- trigonal GaAl2 in #164: PW91 cell volume per atom 17.3 A^3/atom
- cubic Rb3LiO2 in #224: GGA-PBEsol orientationally averaged effective hole mass (harmonic average) 2.931 m_e
- Zr2TiSiO8 in Cmmm: r²SCAN bulk modulus K 240 GPa
- GdRh3B in Pm-3m, -1.2% uniaxial strain along [001]: LDA magnetization M 1.40 Bohr magnetons per atom [measured: unstrained GdRh3B (cubic perovskite, Pm-3m): saturation moment per atom 1.384 μB (powder, in a saturating field, SQUID magnetometry)]
- tetragonal CsRbBa2Cl6 in #123: GGA-PBE electron band mass 0.49 m_e
- trigonal In2AlP3 in #156, +1% isotropic strain within the (11-20) plane: HSE06@PBE computed smallest direct gap 1.598 eV
- Sn2PtSSe5, nanosheet, ε_biax = +4.5% in plane: PET-MAD-S 1.6+D3(BJ) (machine-learned potential) total energy per atom referenced to zero strain 44.77 meV atom⁻¹, avg. in-plane σ2D (tension > 0) 3.584 N/m
- PbLi2Sn in Fm-3m, +4.5% shear strain between [110] and [001]: GGA-PBE average nearest-neighbor distance 2.971 Å, shortest bond length from Li to its first coordination sphere 2.967 Å, longest Li bond length in the first coordination shell 3.117 Å
- monoclinic Zn3S2Se in #8, -0.8% strain applied along the [100] axis: GGA-PBEsol orientationally averaged effective hole mass (harmonic average) 0.380 m_e, total energy per atom referenced to zero strain 0.402 meV atom⁻¹, uniaxial stress (tension positive) -0.708 GPa
- Mg2Cd2HgTe5 in R3m: PET-MAD-S 1.6 (machine-learned potential) (remark: without LO-TO splitting) highest optical phonon frequency at Γ 278 cm-1
- Sn4S5Se3 in R3m: MACE-MPA-0 (machine-learned potential) cell volume per atom 25.4 A^3/atom
- trigonal YSc2N3 in #164, +2% strain applied along the [0001] axis: PET-OMat-S+D3(BJ) (machine-learned potential) total energy per atom referenced to zero strain 5.304 meV atom⁻¹, uniaxial stress (tension positive) 7.042 GPa
- rhombohedral Al2SeS in #160: GW (G0W0@PBEsol) computed band gap 2.13 eV
- Li2NbTaO6 in R3: LDA computed smallest direct gap 4.048 eV
- CuAu-ordered AlGaAs2 in #115: TPSS cell volume per atom 23.3 A^3/atom
- InCu3O2 in R-3m: GGA-PBEsol average DOS within approximately ±0.2 eV of the Fermi level 0.076 states/eV per atom
- cubic In3GaP4 in #215, -1% strain applied along the [111] axis: GGA-PBEsol computed band gap 0.74 eV [measured: In0.75Ga0.25P (P63mc): band gap 1.6 eV (nanostructure, 10 K, photoluminescence assigned to band-to-band emission)]
- γ-CuBr in F-43m, -1% biaxial strain in the (111) plane: r²SCAN (remark: without LO-TO splitting) highest optical phonon frequency at Γ 139 cm-1 [measured: unstrained CuBr (F-43m): highest zone-centre phonon 138 cm⁻¹ (single crystal, 80 K, Raman)]
- Pt3Cu2Hg3 in P4mm, +0.5% biaxial strain in the (001) plane: GGA-PBEsol cell volume per atom 16.3 A^3/atom
- orthorhombic TiTaSi4 in #38: GGA-PBE (remark: doubtful: it includes the strain energy of another functional's geometry) formation energy from the elements -0.42 eV atom⁻¹
- orthorhombic AlGaB2N4 in #38, [001] axis strained by +2%, remaining dimensions unchanged: LDA electron band mass 0.49 m_e
- In7P5As2 in C2, C2 order with 43% unlike pairs: r²SCAN cell volume per atom 26.5 A^3/atom
- monoclinic Ga2Al2GeO8 in #12, -1.2% strain applied along the [001] axis: GGA-PBE longest O bond length in the first coordination shell 1.960 Å, mean strain normal to the load axis 0.348 %
- germanium(IV) selenide (GeSe2), nanosheet, ε_biax = +3.2% in plane: r²SCAN (remark: without LO-TO splitting) highest optical phonon frequency at Γ 295 cm-1